At the r2SCAN level, Sr2Pd2Ag (space group Immm) (+2.25% shear strain between [010] and [100]) (remark: without LO-TO splitting) shows a highest Γ-point phonon frequency of 158 cm-1.
According to r2SCAN, CoNi3 (space group R-3m) (ε_biax = +0.8% in the (0001) plane) has a unit cell dimension a of 2.473 Å, a length of lattice vector c of 24.17 Å, a crystal density of 9.147 g/cm3, a mean nearest-neighbor separation of 2.467 Å, a minimum first-shell distance around Co of 2.464 Å and a maximum first-shell Co–neighbour separation r_max of 2.473 Å.
At the PBEsol+D3(BJ) level, CaO (space group F-43m) shows an energy relative to the rock-salt phase of 309.1 meV/atom.
According to PBEsol, CaMg2Ag2 (space group I4/mmm) has a wavenumber of the lowest-lying optical phonon at the Brillouin zone centre (negative if imaginary) of 82.10 cm-1.
According to LDA, Fe3Si (space group Fm-3m) ([001] axis strained uniaxially by -1.6%) has a total magnetic moment per atom of 0.98 Bohr magnetons per atom. Experiment gives unstrained Fe3Si (Fm-3m) a saturation moment per atom of 1.2 μB (saturation magnetization).
At the r2SCAN level, Ba4PoTe3 (space group Pm-3m) shows a m_e* of 0.38 m_0.
At the MACE-MPA-0 (machine-learned potential) level, V3Nb3Ir2 (space group R32) shows a ΔE_f of -0.39 eV atom⁻¹.
At the PBEsol level, alpha-SrSiO3 (space group C2/c) (+1.6% biaxial strain in the (100) plane) shows an average volume per atom of 15.0 A^3/atom. Experimentally, unstrained SrSiO3 (C2/c) has a volume of 14.87 Å³/atom (293 K, diffraction).
At the r2SCAN level, Na2PbGeSe4 (space group Cm) shows an average volume per atom of 25.6 A^3/atom.
According to SevenNet-0 (machine-learned potential), 6H-SiC (space group P6_3mc) (ε_biax = +1% in the (11-20) plane) has an E_strain of 2.743 meV/atom and a mean in-plane normal stress in the tension-positive convention of 4.155 GPa.
At the LDA level, CuIn3Sb2Te2 (space group P-4m2) ([100] axis strained uniaxially by -3%) shows an average volume per atom of 30.8 A^3/atom.
According to PBEsol+D3, Hg4SSeTe2 (space group P-42m) has an average volume per atom of 30.0 A^3/atom.
At the LDA level, AgZn2AlO4 (space group I-42m) (remark: doubtful: the gap is so narrow that the bands may be inverted) shows an orientationally averaged effective hole mass (harmonic average) of 2.322 m_0.
At the TASK level, NaIrS2 (space group R-3m) shows a computed smallest direct gap of 1.889 eV.
According to r2SCAN, BaZnLa2O5 (space group Immm) has an average volume per atom of 15.7 A^3/atom. When BaZnLa2O5 (I4/mcm) is measured, the volume is 15.38 Å³/atom (diffraction).
According to AM05, Sc2ZnO4 (space group R3m) (pressurized to 12 GPa) has an average volume per atom of 11.4 A^3/atom.